Computed values

formula & space group & system & measured & functional & remark & result \\
\hline
B2 In1 N3 & R-3c & sheet, 1 layer & - & LDA & doubtful: it includes the strain energy of another functional's geometry & formation enthalpy -0.9 eV atom⁻¹ \\
K1 Na3 O6 Te2 & P-3 & - & - & HSE06@PBE & - & theoretical band-gap energy 4.7 eV \\
ordered Mg$_{0.5}$Zn$_{0.5}$O & P-6m2 & oxygen-site nitrogen (next to 3 Mg and 2 Zn), 25% N & - & PBEsol & doubtful: the moment doesn't fit the electron count, so bands are partly filled on this k-mesh & total spin moment per cell 0.885 μB; highest spin magnetic moment among all atomic sites 0.374 μB \\
Au1 Ga3 Pt2 & C2 & - & - & RPBE & doubtful: the k-mesh, or the interpolation on it, may be too coarse & average DOS within approximately ±0.4 eV of the Fermi level 0.343 states/eV per atom \\
ordered WSe$_{1.5}$Te$_{0.5}$ & C2/m & sheet, 2 layers & - & PBE & - & theoretical band-gap energy 1.0 eV \\
Mo3 Nb1 O8 & - & sheet & - & optB88-vdW & - & workfunction 7.7 eV \\
strontianite (SrCO3) & Pnma & (001) surface, 16.8 Å film & - & HSE06@PBE & - & theoretical minimum direct energy gap 5.240 eV \\
ordered MgS$_{0.6}$Se$_{0.4}$ & Cm & (010) surface, 4.1 Å film & - & r2SCAN & - & EA 3.0 eV \\
Al1 Ga5 N5 P1 & P3m1 & - & - & r2SCAN & - & average DOS within approximately ±0.4 eV of the Fermi level 0.040 states/eV per atom \\
CsCl-type SiCo & - & (110) surface, 5.9 Å film & - & r2SCAN & - & average DOS within approximately ±0.2 eV of the Fermi level 0.430 states/eV per atom; spin polarisation near the Fermi level -7.13 %; highest spin magnetic moment among all atomic sites 0.801 μB \\
chalcopyrite AgInS$_2$ & - & silver-site mercury, 1 in 8 & - & PBEsol & - & energy of substitution 0.7 eV \\
Au1 Br1 & P4$_2$/ncm & sheet, 4 layers & - & PBE+D3(BJ) & doubtful & harmonic mean of the directional hole effective masses 0.503 m₀ \\
Pd & - & (10-10) film, about 14 Å thick & - & PBE & - & a 2.766 Å; cell parameter along the b axis 4.641 Å; average nearest-neighbour interatomic distance 2.730 Å; thickness between the outermost atoms 12.29 Å \\
S3 Zr1 & - & sheet & - & r2SCAN & - & EA 4.8 eV \\
AgInSe2 & P4/nmm & (100) surface, 7.9 Å film & - & PBEsol+D3(BJ) & doubtful: it includes the strain energy of another functional's geometry & γ$_{surf}$ 1.0 J m⁻² \\
Hf1 Mo1 N2 & P-6m2 & (11-20) surface, 9.1 Å film & - & r2SCAN & doubtful: it includes the strain energy of another functional's geometry & γ$_{surf}$ 1.5 J m⁻² \\
Mg5 O6 Zn1 & Cmmm & (010) surface, 12.7 Å film & - & LAK & - & ionization potential (IP) 4.6 eV \\
ordered W$_{0.5}$Mo$_{0.5}$S$_2$ & Pmma & sheet, 2 layers & W0.5Mo0.5S2 (alloy, P63/mmc): band gap = 2.2 eV (1 layer, 300 K, scanning tunnelling spectroscopy) & LDA & - & theoretical band-gap energy 1.1 eV \\
cubic SrF2 & Fm-3m & - & formation enthalpy = -289 kcal/mol, or -4.177 eV/atom (298 K) & rSCAN & doubtful: it includes the strain energy of another functional's geometry & formation enthalpy -4.3 eV atom⁻¹ \\
ordered SnS$_{1.5}$Se$_{0.5}$ & Cm & - & - & r2SCAN+rVV10 & doubtful & harmonic mean of the directional hole effective masses 0.600 m₀ \\
Li2MgCd & Fm-3m & - & - & PBE & - & volume per atom 19 Å³ per atom \\
La1 Se4 Y3 & Pm-3m & lanthanum-site strontium, 1 in 4 & - & LDA & - & average DOS within approximately ±0.4 eV of the Fermi level 0.501 states/eV per atom \\
ordered Hf$_{0.5}$Zr$_{0.5}$N & P4/mmm & neutral zirconium vacancy, under +1% of biaxial strain in the (001) plane, 32-atom cell & - & PBEsol & - & average nearest-neighbor outward relaxation at the defect site 0.048 Å; largest displacement magnitude among host-lattice atoms 0.058 Å \\
NbPO5 & P4/nmm & - & NbPO5 (P4/n): volume = 11.97 Å³/atom (diffraction) & PBEsol & - & volume per atom 12 Å³ per atom \\